Computed values

α-SnS [Pnma]; r²SCAN; volume per atom 25.6 Å^3/atom; vs experimental value: volume = 24.19 Å³/atom (diffraction)
CsCl-type FeSi, P = 6 GPa; HSE03; volume per atom 9.8 Å^3/atom
NiAuAl2 [P3m1]; EAM (force field) (remark: doubtful: it relaxed to a cell whose proportions differ from the given one's by over 8%); volume per atom 15.7 Å^3/atom
Hf2TaNi [P4/mmm]; r²SCAN; volume per atom 17.9 Å^3/atom